DFT results

Within vdW-DF2, YLuSi2O7 [C2] (-0.8% biaxial strain in the (001) plane) is found to have a computed smallest valence-to-conduction band gap at the same k-point of 4.774 eV.
GeBiSb₃Te₇ [#156] (+1.5% biaxial strain in the (0001) plane, other dimensions held) was studied in PBE0@PBE (remark: doubtful: the step to a band edge, which was taken from another method's bands, may not hold here), where its computed smallest valence-to-conduction band gap at the same k-point equals 0.815 eV.
Within PBE, TiWO₅ [#31] is found to have a ρ_calc of 5.458 g cm⁻³, an average distance from each atom to its closest neighbor of 1.817 angstrom, a unit-cell parameter a of 3.813 angstrom, a lattice parameter b of 3.919 angstrom, a c of 12.69 angstrom and a mean distance between the titanium site and the 5 closest atoms of 1.982 angstrom.
LaSi2 [P4132] was studied in r2SCAN, where its ρ_calc equals 4.861 g cm⁻³, its average distance from each atom to its closest neighbor equals 2.639 angstrom, its unit-cell parameter a equals 6.436 angstrom and its mean distance between the lanthanum site and the 8 closest atoms equals 3.233 angstrom. Experiment gives LaSi2 (tetragonal, ThSi2 type, I41/amd) a density of 5 g/cm³.
Within PBE, Ti₄CdSnC₂ [#187] (+2.4% biaxial strain in the (0001) plane) is found to have an electronic density of states near the Fermi level (within about 0.2 eV) of 0.425 states/eV per atom.
Within PBE, CrMoN₂ [#8] (remark: doubtful: it includes the strain energy of another functional's geometry) is found to have a heat of formation of -0.62 eV atom⁻¹.
Within SevenNet-0 (machine-learned potential), NaLaTi2O6 [P4/mmm] is found to have a second-order elastic constant C44 of 72.64 GPa, a Poisson's ratio (Hill) of 0.292, an aggregate compressional wave velocity VP of 7.615 km s⁻¹, a transverse sound velocity vt of the polycrystalline aggregate of 4.126 km s⁻¹ and a Debye characteristic temperature from elastic data of 599.2 K.
Within PBEsol, GdGa [#63] (+1% biaxial strain in the (001) plane) is found to have a unit-cell parameter a of 4.302 angstrom, a lattice parameter b of 11.01 angstrom, a c of 4.051 angstrom, a ρ_calc of 7.858 g cm⁻³, an average distance from each atom to its closest neighbor of 2.816 angstrom and a minimum distance from Gd to its nearest neighbors of 3.050 angstrom. Experiment gives GdGa (Cmcm) a = 4.345, b = 11.019, c = 4.108 Å (polycrystal, 295 K, powder X-ray diffraction, on the paper's own axes).
Within SevenNet-0 (machine-learned potential), YScCoNi [#26] (remark: doubtful: it relaxed to a cell whose proportions differ from the given one's by over 8%) is found to have a bulk modulus of 95 GPa.
NaLiTe2 [P63/mmc] (-0.75% biaxial strain in the (0001) plane) was studied in PBEsol, where its strain along the (0001) plane normal equals 0.187 %.
HFeSe₂ [#58] was studied in TPSS, where its electronic density of states near the Fermi level (within about 0.2 eV) equals 0.290 states/eV per atom, its spin polarization near EF equals 0.12 % and its highest spin magnetic moment among all atomic sites equals 0.689 μB.
Gd₅Pb₃Sn [#193] was studied in PBE+U, where its volume per atom equals 29.5 A^3/atom.
Cd2Zn2STe3 [Pm] was studied in PBE (remark: doubtful: it includes the strain energy of another functional's geometry), where its heat of formation equals -0.38 eV atom⁻¹.
Within PBE, Cs2YAgCl6 [Fm-3m] (-1% biaxial strain in the (001) plane) is found to have a computed Eg of 3.81 eV.
Within PET-MAD-S 1.6 (machine-learned potential), TaNbC₂ [#12] (C2/m order) is found to have a volume per atom of 11.2 A^3/atom.
Within PBEsol, Gd₂GeSi [#38] (+0.8% biaxial strain in the (001) plane) is found to have a longest Si bond length in the first coordination shell of 2.570 angstrom and a strain along the (001) plane normal of -0.329 %.
cubic LuH₂ was studied in PBE, where its heat of formation equals -0.74 eV atom⁻¹. Measurements on LuH2 (Fm-3m) find a formation enthalpy of -49.5 kcal/mol, or -0.716 eV/atom (from dissociation pressures).
Within PBEsol, low quartz (SiO₂) (+2.25% uniaxial strain along [0001]) (remark: without LO-TO splitting) is found to have an ω_max(Γ) of 1147 cm⁻¹. Experimentally, unstrained SiO2 (P3221) has a highest zone-centre phonon of 1157 cm⁻¹ (1.5 K, infrared reflectivity fit).
SmB₃O₆ [#15] was studied in PET-OMat-S (machine-learned potential), where its volume per atom equals 10.2 A^3/atom. In the lab, it shows a volume of 10.00 Å³/atom (diffraction).
Within PET-MAD-S 1.6 (machine-learned potential), RbCu₃S₂ [#12] is found to have a volume per atom of 18.6 A^3/atom.
Within PET-OMAD-S (machine-learned potential), Nb2TiRe [P2/m] (+1.2% biaxial strain in the (001) plane) is found to have a volume per atom of 16.4 A^3/atom.
Rb₄PdPtC₄ [#12] (+1.5% shear strain between [010] and [100]) was studied in PBEsol, where its average distance from each atom to its closest neighbor equals 2.150 angstrom, its minimum distance from Rb to its nearest neighbors equals 3.116 angstrom and its longest Rb bond length in the first coordination shell equals 3.897 angstrom.
Within PBEsol, GeSi₃O₈ [#47] (-1.5% uniaxial strain along [001]) is found to have a hole effective mass (harmonic mean over directions) of 1.221 mₑ, an elastic strain energy of 3.432 meV per atom and a σ (uniaxial, tension positive) of -8.470 GPa.
AlB₃N₃As [#25] was studied in LDA, where its computed smallest valence-to-conduction band gap at the same k-point equals 0.789 eV.